Formula  Symmetry  Method  Result  measured
VInO₄  Pnma, #62  HSE06  calculated lowest direct bandgap 4.77 eV  -
hexagonal GaN  -  HSE06  calculated lowest direct bandgap 3.21 eV; calculated SOC-corrected band gap 3.20 eV; crystal density 6.11 g/cm^3; energy relative to the most stable decomposition products -554 meV/atom  band gap 3.4 eV (wurtzite, optical), band gap 3.4 eV (bulk), density 6.1 g/cm³ (hexagonal, 293 K)
SnCaBa₂Te₄  Ama2, #40  HSE06  calculated lowest direct bandgap 1.85 eV; calculated SOC-corrected band gap 1.75 eV; crystal density 5.04 g/cm^3; energy relative to the most stable decomposition products 35 meV/atom  -
pyrochlore La2Ti2O7  Fd-3m  HSE06  calculated lowest direct bandgap 4.43 eV; calculated SOC-corrected band gap 4.41 eV  La2Ti2O7 (monoclinic perovskite, P21): band gap 3.8 eV
CaGeO₃ perovskite  Pnma, #62  r2SCANh  calculated lowest direct bandgap 3.89 eV; crystal density 5.21 g/cm^3; energy relative to the most stable decomposition products 64 meV/atom  density 5.17 g/cm³ (perovskite)
Mo₂HfO₈  Pmn2₁, #31  HSE06  calculated lowest direct bandgap 4.95 eV  -
Bi₂Ca₇SiO₆  Cmcm, #63  HSE06  calculated lowest direct bandgap 1.94 eV  -
NbAsO4  P21/c  HSE06  calculated lowest direct bandgap 4.14 eV  -
LaAcO3  P3m1  HSE06  calculated lowest direct bandgap 5.39 eV  -
Ga₂BeO₄  Pnma, #62  HSE06  calculated lowest direct bandgap 5.40 eV; crystal density 5.60 g/cm^3; energy relative to the most stable decomposition products 11 meV/atom  -
CuGePS  Pca2₁, #29  HSE06  calculated lowest direct bandgap 1.45 eV; calculated SOC-corrected band gap 1.36 eV  -
Ga₃Sc₂La₃O₁₂  Ia3̄d, #230  HSE06  calculated lowest direct bandgap 5.02 eV  -
Hf₂Ga₇NaN₁₀  P3m1, #156  r2SCAN  calculated lowest direct bandgap 1.19 eV  -
BaCuInS3  Cmcm  HSE06  calculated lowest direct bandgap 1.50 eV; calculated SOC-corrected band gap 1.49 eV  -
HfBa₂O₄  I4/mmm, #139  HSE06  calculated lowest direct bandgap 5.05 eV; calculated SOC-corrected band gap 4.85 eV  -
Be₃ZnCdS₅  P2₁, #4  HSE06  calculated lowest direct bandgap 4.41 eV  -
Zn₃LaN₃  P6₃/mmc, #194  HSE06  calculated lowest direct bandgap 1.90 eV; calculated SOC-corrected band gap 1.89 eV; crystal density 6.69 g/cm^3; energy relative to the most stable decomposition products 41 meV/atom  -
BN  Fmm2  HSE06  calculated lowest direct bandgap 5.93 eV  BN (hexagonal (layered), P63/mmc): smallest direct gap 6.42 eV (film, 300 K, photocurrent excitation spectroscopy)
Co₈V₅Ti₃Li₃Si₈  R3m, #160  r2SCAN  calculated lowest direct bandgap 0.91 eV  -
YTlO₂  R3̄m, #166  HSE06  calculated lowest direct bandgap 2.42 eV; calculated SOC-corrected band gap 2.15 eV  -
Ru₂Zr₃FeTe₃  Imm2, #44  HSE06  calculated lowest direct bandgap 2.05 eV; calculated SOC-corrected band gap 1.88 eV  -
Bi2Pt2O7  Fd-3m  HSE06  calculated lowest direct bandgap 2.26 eV  -
GaClF₂  P4/ncc, #130  HSE06  calculated lowest direct bandgap 3.76 eV  -
CaSiN₂  I4̄2d, #122  r2SCAN  calculated lowest direct bandgap 4.69 eV  CaSiN2 (Pbca): optical gap 4.5 eV (at an unstated temperature, by diffuse reflectance)
Ba6Ga10Al2O23(O2)  P1  HSE06  calculated lowest direct bandgap 4.98 eV; calculated SOC-corrected band gap 4.95 eV  -
Li3NbO4  Pnma  HSE06  calculated lowest direct bandgap 6.90 eV; calculated SOC-corrected band gap 6.87 eV  -
wurtzite AlSb  -  HSE06  calculated lowest direct bandgap 1.62 eV; calculated SOC-corrected band gap 1.38 eV  AlSb (F-43m): band gap 1.6 eV (300 K); AlSb (phase not stated): smallest direct gap 2.2 eV (77 K)
Cu₂SrSiSe₄  C2, #5  r2SCANh  calculated lowest direct bandgap 1.82 eV; crystal density 4.95 g/cm^3  -
ordered Sb₂Se₂.₆₂₅S₀.₃₇₅  P1̄, #2  HSE06  calculated lowest direct bandgap 1.53 eV  -
Sb₂O₃  Pnma, #62  HSE06  calculated lowest direct bandgap 4.22 eV; calculated SOC-corrected band gap 4.09 eV  Sb2O3 (orthorhombic, Pccn): optical gap 3.3 eV; Sb2O3 (senarmontite, Fd-3m): band gap 4.2 eV
TiCu₈Te₄I₄  F4̄3m, #216  PBEsol  calculated lowest direct bandgap 1.08 eV  -
PaInO₄  I4₁/a, #88  HSE06  calculated lowest direct bandgap 4.68 eV; calculated SOC-corrected band gap 4.55 eV  -